First-principles data

Crystal; Space group; Theory; Volume [Å³/atom]; measured
hexagonal RhNi₂Mg₃La₃; P6̄2m; r2SCAN; 22.5; -
hexagonal Pt₆ZrSc; P6₃/mmc; r2SCAN; 16.1; -
monoclinic TaRbSb₂; C2/c; r2SCAN; 36.2; -
orthorhombic CdRa₂O₃; Pnma; r2SCAN+rVV10; 19.8; -
fergusonite NbYO₄; -; HSE06; 12.2; volume 12.36 Å³/atom (diffraction)
tetragonal Pd₂₁Mn₁₁; P4/mmm; r2SCAN; 14.8; -
Ba2Ge3SiO10; Pc; HSE06; 16.4; -
rhombohedral ZnLuAsO; R3̄m; r2SCAN+rVV10; 16.6; -